crystal  space group  system  theory  remark  result  lab value
Hf2TiCN2  P3m1  S substituting for C, 1 in 4  r2SCAN  -  lattice parameter a 3.213 Å; cell length c 7.767 Å; avg. dopant–NN distance (6 neighbors) 2.411 Å; change in average atomic volume 3.407 %  -
Fe$_3$MnPtNi  P4mm, No. 99  (110)-oriented surface, 3.6 Å film  LDA  doubtful: it includes the strain energy of another functional's geometry  E$_{surf}$ 3.33 J/m^2  -
CdHg$_2$S$_3$  P3m1, No. 156  (11-20)-oriented surface, 6.2 Å film  PBEsol  -  average nearest-neighbour interatomic distance 2.480 Å; geometric slab thickness excluding atomic radii 4.480 Å; shortest interatomic distance 2.452 Å  -
chalcopyrite AgGaSe2  I-42d  (110) surface, 8.6 Å film  PBE  -  average nearest-neighbour interatomic distance 2.455 Å; geometric slab thickness excluding atomic radii 7.495 Å; shortest interatomic distance 2.331 Å  -
ordered NbS$_{1.5}$Se$_{0.5}$  P3m1, No. 156  As-for-Se substitution (As$_{Se}$), 1 in 4  optB88-vdW  -  density of states within about 0.4 eV of the Fermi energy 0.701 states/eV per atom  -
rock-salt NbC  Fm-3m, No. 225  (001)-oriented surface, 11.2 Å film  PW91  doubtful: it includes the strain energy of another functional's geometry  E$_{surf}$ 1.42 J/m^2  NbC (Fm-3m): mean surface energy = 2.35 J/m²
ReFe3  P63/mmc  (10-11) surface, 8.8 Å film  LDA  doubtful  E$_{vac}$ − E$_F$ 4.50 eV  -
CdZnSSe  R3m, No. 160  (11-20)-oriented surface, 4.1 Å film  PBE0@PBE  -  calculated E$_g$ 3.94 eV  Cd0.5Zn0.5S0.5Se0.5 (wurtzite, P63mc): band gap = 2.45 eV (film, 300 K, optical transmission)
theta-Al$_2$Cu  I4/mcm, No. 140  (100)-oriented surface, 9.1 Å film  EAM (force field)  -  E$_{surf}$ 1.31 J/m^2  -
ordered Ga$_{0.5}$Al$_{0.5}$N  P3m1, No. 156  -  HSE06@PBE  -  calculated E$_g$ 4.22 eV  -
InAlPAs  R3m, No. 160  (11-20)-oriented surface, 8.2 Å film  HSE06@PBE  -  calculated E$_g$^dir 2.243 eV  -
SnHf$_3$O$_8$  Immm, No. 71  -  SevenNet-0 (machine-learned potential)  -  average volume per atom 12.7 Å3/atom  -
NiPS$_3$  C2/m, No. 12  -  r2SCAN+rVV10  not the ground state; doubtful: it includes the strain energy of another functional's geometry  formation enthalpy -0.48 eV per atom  -
PtNiSi$_2$  Pmc2$_1$, No. 26  (010)-oriented surface, 11.7 Å film  PBEsol  doubtful: it includes the strain energy of another functional's geometry  E$_{surf}$ 2.43 J/m^2  -
Si3CGe2  I-4m2  -  PBEsol  doubtful  density of states within about 0.2 eV of the Fermi energy 0.084 states/eV per atom  -
TiMoSi$_4$  F222, No. 22  (110)-oriented surface, 6.0 Å film  LDA  -  average nearest-neighbour interatomic distance 2.429 Å; geometric slab thickness excluding atomic radii 5.439 Å; shortest interatomic distance 2.355 Å  -
InGaSeS  -  atomically thin sheet  PBEsol+D3  -  effective mass of electrons 0.20 m_e  -
IrNiSi$_2$  Pmn2$_1$, No. 31  (100)-oriented surface, 7.0 Å film  LDA  -  E$_{vac}$ − E$_F$ 5.11 eV  -
β-NaFeO2-type MgSiN$_2$  -  (100)-oriented surface, 13.3 Å film  HSE06@PBE  -  calculated E$_g$ 3.49 eV  bulk MgSiN2 (Pna21): band gap = 5.6 eV (X-ray emission and absorption)
tetradymite-type Bi$_2$Te$_2$Se  R-3m, No. 166  atomically thin sheet, 3 layers  r2SCAN  -  effective mass of electrons 0.09 m_e  -
MnSe  P63/mmc  (10-10) surface, 9.8 Å film  PBE  not the ground state; doubtful: it includes the strain energy of another functional's geometry  E$_{surf}$ 0.39 J/m^2  -
GeH  P-3m1, No. 164  atomically thin sheet, 3 layers  MS2  -  effective mass of electrons 0.07 m_e  -
AgAu4In5  Pm  -  r2SCAN  -  average volume per atom 21.8 Å3/atom  -
GeSiO4  Cmmm  N substituting for O (next to 1 Ge and 2 Si), under +1% of biaxial strain in the (001) plane ({001} on the underlying tetragonal axes), 6.25% N  PBEsol  -  lattice parameter a 6.145 Å; lattice parameter b 6.202 Å; cell length c 2.794 Å; avg. dopant–NN distance (3 neighbors) 1.873 Å; change in average atomic volume 0.519 %  -